Computed values

GeSi3O8 (C2, #5) (ε_[010] = -0.5%, uniaxial) was studied in RPBE, where its mean atomic volume equals 15.8 Å³ per atom.
Measurements on Cs2PtC2 (P-3m1) find a volume of 28.71 Å³/atom (diffraction). Within DFT (PBE), Cs2PtC2 (P-3m1) is found to have a mean atomic volume of 30.2 Å³ per atom.
Measurements on Ag (P63/mmc) find a volume of 18.04 Å³/atom (diffraction). 4H-Ag (P63/mmc) was studied in optB88-vdW, where its mean atomic volume equals 18.3 Å³ per atom.
Within DFT (PBEsol), Ni7Co2Fe3 (Amm2, #38) (ε_[001] = +1%, uniaxial) is found to have a mean atomic volume of 10.6 Å³ per atom.
In the lab, Y3Au3Sb4 (I-43d) shows a volume of 23.66 Å³/atom (diffraction). Y3Au3Sb4 (I-43d) was studied in PET-MAD-S 1.6 (machine-learned potential), where its mean atomic volume equals 24.3 Å³ per atom.
Within DFT (PBEsol), SnMo (P213, #198) is found to have a mean atomic volume of 18.2 Å³ per atom.
Within PET-MAD-S 1.6 (machine-learned potential), WTa3C4 (R-3m, #166) (ε_[0001] = -1%, uniaxial) is found to have a mean atomic volume of 10.9 Å³ per atom.
Mn5Si3-type Y5Si3 (ε_[0001] = -1%, uniaxial) was studied in PET-OMAD-S (machine-learned potential), where its mean atomic volume equals 23.7 Å³ per atom.
In the lab, unstrained In2S3 (R-3c) shows a volume of 21.83 Å³/atom (diffraction). Within DFT (PBE), In2S3 (R-3c) (+1% biaxial strain in the (10-10) plane) is found to have a mean atomic volume of 23.2 Å³ per atom.
As measured, unstrained InSb (F-43m) has a volume of 34.12 Å³/atom (diffraction). Within PET-OMat-S (machine-learned potential), InSb (ε_[001] = +2%, uniaxial) is found to have a mean atomic volume of 36.7 Å³ per atom.
Fe17Sc2C3 (R-3m, #166) (ε_[0001] = -1.2%, uniaxial) was studied in DFT (PBEsol), where its mean atomic volume equals 11.0 Å³ per atom.
When KF (Fm-3m) is measured, the volume is 19.11 Å³/atom (diffraction). rock-salt KF was studied in DFT (PBEsol), where its mean atomic volume equals 18.7 Å³ per atom.